Computed values

According to SOGGA, monoclinic AlGaO3 (C2/c) has a conduction-band effective mass of 0.32 m_e.
At the vdW-DF2 level, Sn3Te4 (C2/m) (remark: doubtful: it relaxed to a cell whose proportions differ from the given one's by over 8%) shows a density of states within about 0.2 eV of the Fermi energy of 0.428 states/eV per atom.
According to r2SCAN+D4, C4H3N3 (Pc) (remark: doubtful) has a direction-averaged hole mass mh (harmonic mean) of 5.850 m_e.
According to PBEsol+DMFT, rhombohedral VIn2AlO6 (R3) has a computed VBM–CBM gap of 1.31 eV.
According to DFT (r2SCAN), tetragonal Ba2Ag2Pd2Sb3 (I-4m2) has an elastic constant C33 of 100.2 GPa, an elastic constant C44 of 24.05 GPa, a Voigt-Reuss-Hill Poisson ratio ν_VRH of 0.306, a longitudinal wave speed cL in a polycrystal of 3.581 km/s, a transverse wave speed cT in a polycrystalline solid of 1.895 km/s and an elastic-constant Debye temperature TD of 209.1 K.
At the DFT (r2SCAN) level, M-type LuTaO4 (C2/c) (-1% biaxial strain in the (001) plane) shows a conduction-band effective mass of 1.61 m_e.
At the SevenNet-l3i5 (machine-learned potential) level, orthorhombic VW3 (Immm) shows a bulk modulus of 294 GPa.
According to MACE-MPA-0 (machine-learned potential), orthorhombic cadmium germanium arsenide (Ama2) has a bulk modulus of 47 GPa. As measured, CdGeAs2 (I-42d) has a bulk modulus of 69.9 GPa (from the measured elastic constants of Hailing et al. 1982).
According to DFT (r2SCAN), cubic KScHfTiO6 (F-43m) has a crystal density of 5.452 g/cm3, a mean nearest-neighbour (NN) spacing of 2.109 Å, an a-axis length of 7.911 Å and an average Sc-site bond length (12 nearest neighbors) of 2.797 Å.
According to hybrid DFT (HSE06), rhombohedral In4Ga3P6Sb (R3m) has a volume per atom of 24.6 A^3/atom.
According to SevenNet-0 (machine-learned potential), Cd6TiO8 (Fm-3m) has a wavenumber of the lowest-lying optical phonon at the Brillouin zone centre (negative if imaginary) of 53.11 cm-1.
At the DFT (r2SCAN) level, rhombohedral Mo6Ru7 (R-3m) shows a volume per atom of 14.9 A^3/atom.
At the MACE-MPA-0 (machine-learned potential) level, Mg2RuPdZn (Imm2) (remark: doubtful: it relaxed to a cell whose proportions differ from the given one's by over 8%) shows a GH of 25.45 GPa, an E_Hill of 68.77 GPa, a Voigt-Reuss-Hill Poisson ratio ν_VRH of 0.351, a longitudinal wave speed cL in a polycrystal of 4.266 km/s, a transverse wave speed cT in a polycrystalline solid of 2.043 km/s and an elastic-constant Debye temperature TD of 263.4 K.
According to hybrid DFT (HSE06), rhombohedral SrPdF6 (R-3) has a volume per atom of 16.7 A^3/atom.
According to optB88-vdW, orthorhombic ZrTaTi2Si4 (Pmmm) (remark: doubtful: it includes the strain energy of another functional's geometry) has a formation energy of -0.35 eV atom⁻¹.
According to DFT (r2SCAN), tetragonal Ti2MnPt2CuSn2 (P-4m2) (remark: doubtful) has a formation energy of -0.47 eV atom⁻¹.